DD-RSH-CAM run on 2H-ZnS, -0.8% uniaxial strain parallel to [11-20] finished: calculated smallest direct gap = 3.993 eV; vs experiment: unstrained ZnS (2H, P63mc): band gap 3.91 eV (2 K, gap at Gamma)
PBEsol0 run on Co2As2O7 [C2/m], at 15 GPa (remark: without LO-TO splitting) finished: top optical phonon = 1123 cm-1
LDA run on B5P3Sb2 [R3m, No. 160], (0001) in-plane biaxial strain of +3% finished: volume = 14.6 Å³/atom
EAM (force field) run on Ag-Cu compound Ag5Cu3 [P4/mmm, No. 123], -0.75% uniaxial strain parallel to [110] finished: energy relative to the unstrained cell = 0.120 meV/atom, uniaxial stress, positive in tension = -0.347 GPa
r²SCAN+D3(BJ) run on CS14 [R-3m, No. 166], at 6 GPa (remark: without LO-TO splitting) finished: top optical phonon = 1555 cm-1
r²SCAN run on ZrNbGa [I4/mmm] finished: volume = 18.9 Å³/atom
HSE06 run on InGa2AsNSb [P1] (remark: doubtful: it includes the strain energy of another functional's geometry) finished: energy of formation = -0.14 eV/atom
HSE06 run on yttrium palladium silicide YPd5Si [P4/mmm, No. 123] finished: volume = 16.3 Å³/atom
PBEsol run on NaHO [Cmc21, No. 36] finished: calculated band gap = 3.51 eV
SevenNet-0 (machine-learned potential) run on beryllium zinc cadmium sulfide BeZn2CdS4 [P-42m, No. 111] finished: bulk modulus = 71 GPa
r²SCAN run on hafnium titanium nitride HfTi5N6 [P4/mmm, No. 123] finished: resistivity from phonons at 300 K (in the basal plane) = 20.36 μΩ cm, resistivity from phonons at 300 K (along c) = 77.99 μΩ cm, electron-phonon coupling constant λ = 0.740, electrons' mean free path at 300 K = 3.230 nm
TPSS run on Y-Sc-Zn-In compound YScZnIn [F-43m, No. 216] finished: energy of formation = -0.42 eV/atom
PBEsol run on Bi2Sb4As3Se3 [P-1] (remark: doubtful: the cell and its end members may not have kept one structure) finished: energy of mixing from Bi2AsSe and Sb2AsSe in the R-3m structure = 2.878 meV/atom
LDA run on manganese tin nitride MnSnN2 [I-42d, No. 122] (remark: not the ground state) finished: density of states within about 0.2 eV of the Fermi level = 0.228 states/eV per atom, spin polarisation near the Fermi level = 51.80 %, largest spin moment on one atom = 4.164 μB
r²SCAN run on V-Mo compound V6Mo [R-3, No. 148], (0001) in-plane biaxial strain of +1.5% finished: calculated band gap = 0.00 eV
r²SCAN run on GeS2 [Fdd2, No. 43] finished: lowest optical phonon at the zone centre (negative if imaginary) = 35.37 cm⁻¹, mean electronic relative permittivity = 4.297, long-wavelength refractive index (mean over directions) = 2.073; vs experiment: refractive index 2.25 (orthorhombic, single crystal, least principal value, yellow light)
LDA run on hafnium platinum silicide Hf2PtSi2 [Immm, No. 71] finished: volume = 15.9 Å³/atom
PET-OMAD-S (machine-learned potential) run on tantalum molybdenum nitride Ta5MoN6 [P-6, No. 174] finished: volume = 11.1 Å³/atom
PBEsol run on Ba2TeCl2 [P-3m1] finished: lowest optical phonon at the zone centre (negative if imaginary) = 62.74 cm⁻¹, mean electronic relative permittivity = 4.184, mean lattice thermal conductivity at 300 K = 2.761 W/(m K), lattice thermal conductivity across the c axis at 300 K = 2.736 W/(m K), lattice thermal conductivity along the c axis at 300 K = 2.812 W/(m K), mean lattice thermal conductivity at 300 K with a single isotope of each element = 2.782 W/(m K)
HSE06 run on Ta4Mo [R-3m], +0.75% uniaxial strain along [11-20] finished: density of states within about 0.2 eV of the Fermi level = 0.841 states/eV per atom, energy relative to the unstrained cell = 0.520 meV/atom, uniaxial stress, positive in tension = 1.365 GPa
r²SCAN+rVV10 run on manganese tin sulfide MnSnS4 [P2/m, No. 10], +1.5% shear deformation between [010] and [001] finished: net moment = 0.50 μB/atom
r²SCAN run on W-Cr-Mo compound WCrMo [Fmm2, No. 42] finished: density = 12.77 g/cm³, mean distance to the nearest neighbour = 2.627 Å, mean distance from Cr to its 14 nearest neighbours = 2.821 Å, mean distance from Mo to its 14 nearest neighbours = 2.833 Å
r²SCAN run on ordered Cd0.25Hg0.25Zn0.5S [I-42m, No. 121] finished: mean electron mass = 0.15 m_e
HISS run on zinc indium hafnium oxide ZnIn2HfO6 [R3, No. 146] finished: calculated band gap = 4.76 eV
PET-OMAD-S (machine-learned potential) run on CuAlS2 [C2] finished: volume = 20.3 Å³/atom; vs experiment: CuAlS2 (I-42d): volume 18.38 Å³/atom (diffraction)
MS-B86bl run on Zr-Ti-Zn compound ZrTiZn [I4mm, No. 107] finished: energy of formation = -0.17 eV/atom
r²SCAN run on zirconium tungsten nitride ZrW2N3 [Cm, No. 8] finished: phonon-limited resistivity at 300 K = 44.4 μΩ cm
PET-OMat-S (machine-learned potential) run on Mg-Pt-Rh-Cu compound Mg2PtRhCu4 [I4/mmm, No. 139] finished: transverse speed of sound in a polycrystal = 2.466 km/s, elastic Debye temperature = 342.4 K
r²SCAN run on Cs2NaInBr6 [Fm-3m] (remark: without LO-TO splitting) finished: top optical phonon = 179 cm-1
HSE06 run on ordered BaZr0.5Ti0.5O3 [Fm-3m, No. 225] finished: calculated band gap = 3.82 eV; vs experiment: BaZr0.5Ti0.5O3 (alloy, Pm-3m): band gap 3.3 eV (diffuse reflectance)
OFR2 run on Cu-Ni compound Cu3Ni [Fm-3m, No. 225] finished: density of states within about 0.2 eV of the Fermi level = 0.410 states/eV per atom, mean Fermi velocity = 5.933 10⁵ m/s
Stillinger-Weber (force field) run on ordered Hg0.2Zn0.8Te [R3m, No. 160], at 1.5 GPa finished: lowest optical phonon at the zone centre (negative if imaginary) = 27.60 cm⁻¹